[GGA-PBE] Sc3AlO6 (scandium aluminum oxide) (R3) (remark: doubtful): directionally averaged hole effective mass (harmonic mean) = 1.428 m₀
[GGA-PBEsol] B2AsN (Cm): D_calc = 4.935 g/cm3, mean NN distance = 1.713 Å, lattice constant a = 5.151 Å, b lattice parameter = 8.856 Å, c-axis length = 4.893 Å, angle β between the conventional lattice vectors a and c = 90.19 °
[PET-OMat-S (machine-learned potential)] intermetallic Cu6Zn (C2/m): E_form = -0.03 eV atom⁻¹
[r2SCAN meta-GGA] Y3InP3N (P4/mmm) (remark: doubtful: the cell and its end members may not have kept one structure): Y3InN4–Y3InP4 mixing energy (Pm-3m endmembers as reference) = 236.4 meV atom⁻¹
[HSE06@PBE] rock-salt NaCl (Fm-3m): computed VBM–CBM gap = 6.30 eV [lab value: band gap 8.5 eV (NaCl type)]
[GGA-PBE] MoS2 (molybdenum sulfide), I_S defect in a sheet, doped with 12.5% iodine (remark: doubtful): work function = 4.55 eV
[GGA-PBEsol] epsilon-Ti2N (P42/mnm), (100) surface, 7.4 Å film: computed VBM–CBM gap = 0.00 eV
[PET-MAD-S 1.6 (machine-learned potential)] Ga4ScAl3P8 (gallium scandium aluminum phosphide) (Fmm2): E_form = -0.65 eV atom⁻¹
[PBE+D3(BJ)] Na3LiS4 (P-6m2), (11-20) surface, 8.6 Å film: electron affinity = 2.79 eV
[HSE06@PBE] Na2MgCl4 (Pbam), (100) surface, 13.7 Å film: computed VBM–CBM gap = 5.25 eV
[MACE-MPA-0 (machine-learned potential)] intermetallic NiCu5 (110) surface (P4/mmm), thickness t = 7.1 Å: surface energy σ = 1.57 J/m2
[MACE-MPA-0 (machine-learned potential)] wurtzite GaN (P63mc), neutral N_i defect, 36-atom supercell, N-rich conditions: formation enthalpy = 3.65 eV
[HSE06@PBE] vacancy-ordered double perovskite Rb2TeBr6, neutral V_Br defect, 36 atoms/cell: computed maximum gap around the Fermi energy = 1.278 eV, computed E_LUMO − E_HOMO = 1.278 eV, total spin magnetic moment of the cell = 0.999 Bohr magnetons, largest on-site spin moment = 0.271 Bohr magnetons [lab value: undoped Rb2TeBr6 (Fm-3m): optical gap 2.0 eV (300 K, diffuse reflectance)]
[DFT-LDA] Li4OI2, neutral Li vacancy (9-fold site) in a sheet, 28-atom cell (remark: doubtful: the moment doesn't fit the electron count, so bands are partly filled on this k-mesh): total spin magnetic moment of the cell = 0.611 Bohr magnetons, largest on-site spin moment = 0.172 Bohr magnetons
[GGA-PBE] PbSeO3 (P21/m), (001) surface, 19.2 Å film (remark: doubtful: the cells may differ in a second way, such as a distortion that only some of them made, so their differences needn't come from the stated change): electron affinity = 2.58 eV
[r2SCAN meta-GGA] pyrochlore La2Hf2O7: volume per atom = 14.1 A^3/atom